{"formula": "B2 AlRu", "sg": "Pm-3m", "lab value": "volume 13.39 Å³/atom (diffraction)", "xc": "GGA-PBEsol", "volume [Å³/atom]": 13}
{"formula": "stishovite (SiO2)", "sg": "P4_2/mnm", "case": "(001) surface plane, 4.0 Å thick film", "lab value": "SiO2 (phase not stated): mean surface energy 0.287 J/m²", "xc": "MACE-MPA-0 (machine-learned potential)", "surface energy [J/m2]": 2.7}
{"formula": "chalcopyrite InAgS2", "sg": "I-42d", "lab value": "band gap 1.9 eV (chalcopyrite, direct, at unspecified low temperature, electroreflectance)", "xc": "HSE06@PBE", "computed smallest direct gap [eV]": 1.363}
{"formula": "rutile MoO2", "sg": "P42/mnm", "case": "(100) surface, 4.7 Å film", "xc": "optB88-vdW", "remark": "doubtful: it includes the strain energy of another functional's geometry", "surface energy [J/m2]": 1.6}
{"formula": "CuPt-ordered GaP0.5As0.5 (11-20) surface", "case": "5.9 Å thick film", "xc": "PW91", "electron affinity [eV]": 4.8}
{"formula": "tetragonal Zr2Zn", "sg": "I4/mmm", "xc": "GGA-PBE", "density of states within about 0.2 eV of the Fermi level [states/eV per atom]": 1.098, "mean Fermi velocity [10⁵ m/s]": 3.171}
{"formula": "GaAlN2", "sg": "P3m1", "case": "neutral Al-on-Ga antisite, 36-atom cell, from the pure elements", "xc": "GGA-PBEsol", "formation energy [eV]": -1.8}
{"formula": "zinc-blende CdTe (110) surface", "sg": "F-43m", "case": "11.4 Å thick film", "xc": "PET-OMat-S (machine-learned potential)", "surface energy [J/m2]": 0.2}